DFT results

Task: estimate the PET-OMat-S (machine-learned potential) result for MoNi3 (space group Pmmm).
Answer: volume 11.9 Å³ per atom
Experiment gives MoNi3 (Pmmn) a volume of 11.90 Å³/atom (diffraction).

Task: estimate the r²SCAN result for ScHfP (space group P4/nmm).
Answer: volume 18.7 Å³ per atom

Q: What does r²SCAN give for Mn2Ir4TlAl (space group P4/mmm) (remark: not the ground state)?
A: The volume is 14.8 Å³ per atom.

Q: What does PET-OMat-S (machine-learned potential) give for Sc5FeTe4 (space group I4/m) (under an applied pressure of 0.5 GPa)?
A: The volume is 24.4 Å³ per atom.

Q: What does r2SCAN+rVV10 give for C10H8Br2F2N2Ni (space group P-1) (under an applied pressure of 0.5 GPa)?
A: The volume is 11.2 Å³ per atom.

Q: What does HSE give for Li2MnSiSe4 (space group I-42m)?
A: The volume is 23.3 Å³ per atom.

Task: estimate the rVV10 result for C4H10Se (space group P2_1).
Answer: volume 9.2 Å³ per atom

Task: estimate the SevenNet-0 (machine-learned potential) result for Mn2AlB2 MAB phase (space group Cmmm) (-2.4% biaxial strain in the (100) plane).
Answer: volume 9.0 Å³ per atom
In the lab, unstrained Mn2AlB2 (Cmmm) shows a volume of 9.35 Å³/atom (diffraction).

Task: estimate the r2SCAN+D4 result for gamma-MgH2 (space group Pbcn) (+1.6% uniaxial strain along [010]).
Answer: volume 9.8 Å³ per atom
In the lab, unstrained MgH2 (P42/mnm) shows a volume of 10.27 Å³/atom (diffraction).

Task: estimate the MACE-MPA-0 (machine-learned potential) result for FePt2Zn (space group P4/mmm) ((001) plane strained biaxially by -1.2%).
Answer: volume 14.2 Å³ per atom

Task: estimate the PET-OMat-S (machine-learned potential) result for Ta5Cr2 (space group R-3m).
Answer: volume 16.4 Å³ per atom

Task: estimate the SevenNet-0 (machine-learned potential) result for RhCo3Ni2Ga6 (space group I4/mmm) ((110) plane strained biaxially by -1.5%).
Answer: volume 12.4 Å³ per atom

Task: estimate the r²SCAN result for Mo3Fe2 (space group P4/mmm).
Answer: volume 14.2 Å³ per atom

Task: estimate the r²SCAN result for La2Cu2O5 (space group Pbam).
Answer: volume 12.4 Å³ per atom
When La2Cu2O5 (Pbam) is measured, the volume is 12.53 Å³/atom (diffraction).

Q: What does GGA-PBEsol give for europium diselenide (space group Immm)?
A: The volume is 25.7 Å³ per atom.

Task: estimate the r²SCAN result for LuAgMo2O8 (space group P-3m1) (under an applied pressure of 20 GPa).
Answer: volume 13.3 Å³ per atom

Q: What does MACE-MPA-0 (machine-learned potential) give for Fe2PtPdNi4 (space group P4/mmm)?
A: The volume is 12.5 Å³ per atom.

Q: What does GGA-PBEsol give for CuAlSeTe (space group R3m)?
A: The volume is 24.4 Å³ per atom.

Task: estimate the rVV10 result for C5FeSe5 (space group C2/c) ((100) plane strained biaxially by +1%).
Answer: volume 24.5 Å³ per atom

Task: estimate the HSE result for La2TaN3O (space group Immm).
Answer: volume 14.7 Å³ per atom

Task: estimate the SevenNet-l3i5 (machine-learned potential) result for NiCu5Sn2 (space group Pmm2).
Answer: volume 14.1 Å³ per atom

Task: estimate the WC result for Ba2ZrSnO6 (space group P4/mmm).
Answer: volume 14.5 Å³ per atom

Task: estimate the SevenNet-0 (machine-learned potential) result for Fe2Ni3Cu (space group P4/mmm) ((110) plane strained biaxially by -1.5%).
Answer: volume 11.3 Å³ per atom

Q: What does HSE give for ytterbium oxysulfide (space group P-3m1) (under an applied pressure of 3 GPa)?
A: The volume is 14.9 Å³ per atom.